Simulation summary

PoSbI (space group C2/m, monoclinic), tellurium replacing iodine (Te_I), 1 in 12 / r2SCAN+D4 / theoretical largest gap near EF: 0.424 eV / theoretical occupied-unoccupied gap: 0.000 eV
In6P2As3Sb (space group C2, monoclinic) / HISS / theoretical largest gap near EF: 0.847 eV / theoretical occupied-unoccupied gap: 0.847 eV
ZrO2 (space group P42/nmc), Ca substituting for Zr, 1 in 16 / PBEsol / theoretical largest gap near EF: 3.969 eV / theoretical occupied-unoccupied gap: 0.000 eV [lab value: undoped ZrO2 (tetragonal, P42/nmc): band gap 5.8 eV]
ordered W0.75Mo0.25S1.5Se0.5 (space group Imm2, orthorhombic) / r2SCAN+rVV10 / theoretical largest gap near EF: 0.884 eV / theoretical occupied-unoccupied gap: 0.884 eV
rhombohedral bismuth telluride / rMS-RPBEl / theoretical largest gap near EF: 0.464 eV / theoretical occupied-unoccupied gap: 0.464 eV [lab value: band gap 0.13 eV (trigonal)]
cesium thallium indium iodide CsTlIn2I4 (space group P2/m, monoclinic) / HSE06 / theoretical largest gap near EF: 2.430 eV / theoretical occupied-unoccupied gap: 2.430 eV
PtSe2Br2, neutral selenium antisite on the bromine site (Se_Br) in a sheet, 20-atom cell / r2SCAN / theoretical largest gap near EF: 0.376 eV / theoretical occupied-unoccupied gap: 0.376 eV
At2Br, iodine replacing bromine (I_Br) in a sheet, 1 in 12 / HSE06 (remark: doubtful: it relaxed to a cell whose proportions differ from the given one's by over 8%) / theoretical largest gap near EF: 2.311 eV / theoretical occupied-unoccupied gap: 2.311 eV
NbOI3 (space group C2), Br substituting for I (site 3 of 3), 16.7% Br / HSE06 / theoretical largest gap near EF: 1.577 eV / theoretical occupied-unoccupied gap: 1.577 eV
potassium zinc oxide K2Zn3O4 (space group C2/c, monoclinic) / DD-PBE0 / theoretical largest gap near EF: 4.178 eV / theoretical occupied-unoccupied gap: 4.178 eV
trigonal lithium niobate, silver replacing lithium (Ag_Li), 1 in 8 / PBEsol0 / theoretical largest gap near EF: 4.609 eV / theoretical occupied-unoccupied gap: 4.609 eV [lab value: undoped LiNbO3 (R3c): optical gap 3.91 eV (UV absorption edge at an absorption coefficient of 20 cm-1)]
tribarium silicate (space group I4/mcm, tetragonal) / rVV10 / theoretical largest gap near EF: 3.488 eV / theoretical occupied-unoccupied gap: 3.488 eV
arsenic triselenide (space group C2/m, monoclinic), manganese replacing arsenic (Mn_As) (6-fold site), 1 in 12 / RS-DDH (remark: doubtful) / theoretical largest gap near EF: 0.365 eV [lab value: undoped As2Se3 (amorphous): optical gap 1.76 eV (298 K, Tauc gap)]
MgCd3Sn2O8 (space group Imm2) / HSE06 / theoretical largest gap near EF: 2.324 eV / theoretical occupied-unoccupied gap: 2.324 eV
stannite-type copper zinc germanium sulfide / HSE06 / theoretical largest gap near EF: 1.702 eV / theoretical occupied-unoccupied gap: 1.702 eV [lab value: band gap 2.25 eV (stannite, 300 K, direct)]
InGa6P4As3 (space group Cm, monoclinic), neutral phosphorus vacancy (V_P) (site 2 of 4), 42-atom cell / HISS (remark: doubtful) / theoretical largest gap near EF: 0.526 eV / total spin moment per cell: 0.500 μ_B / maximum spin magnetic moment on a single atom: 0.059 μ_B
Cd4STe3 (space group P-4m2), neutral S-on-Te antisite (site 1 of 2), 32-atom cell / HSE06 / theoretical largest gap near EF: 1.346 eV / theoretical occupied-unoccupied gap: 1.346 eV
AgGaSnS4 (space group I-4) / DD-RSH-CAM / theoretical largest gap near EF: 3.078 eV / theoretical occupied-unoccupied gap: 3.078 eV
CsRb3K2Bi2 intermetallic (space group P3m1), neutral antisite K on the Rb sublattice (next to 4 Bi, 1 Cs, 3 K and 3 Rb), 32-atom host supercell / HSE06 / theoretical largest gap near EF: 0.403 eV / theoretical occupied-unoccupied gap: 0.403 eV
tavorite LiPVO4F, molybdenum replacing vanadium (Mo_V) (site 1 of 2), 16.7% Mo / HSE12s / theoretical largest gap near EF: 2.910 eV / theoretical occupied-unoccupied gap: 2.910 eV / total spin moment per cell: 13 μ_B
β-mercury tetraborate, neutral oxygen vacancy (V_O) (site 1 of 4), 48-atom cell / DD-RSH-CAM (remark: doubtful: the moment doesn't fit the electron count, so bands are partly filled on this k-mesh) / theoretical largest gap near EF: 3.394 eV / theoretical occupied-unoccupied gap: 0.000 eV / total spin moment per cell: 1 μ_B / maximum spin magnetic moment on a single atom: 0.439 μ_B
KGeF3 (space group P21/m, monoclinic) / PBEsol / theoretical largest gap near EF: 3.541 eV / theoretical occupied-unoccupied gap: 3.541 eV
AgCu2PS4 (space group Pmn21, orthorhombic), lead replacing silver (Pb_Ag), 1 in 4 / HSE06 / theoretical largest gap near EF: 1.333 eV / theoretical occupied-unoccupied gap: 0.000 eV
sodium silver chloride NaAgCl6 (space group P-1, triclinic), neutral interstitial lithium (Li_i), 32-atom cell / BEEF-vdW / theoretical largest gap near EF: 1.253 eV / theoretical occupied-unoccupied gap: 0.020 eV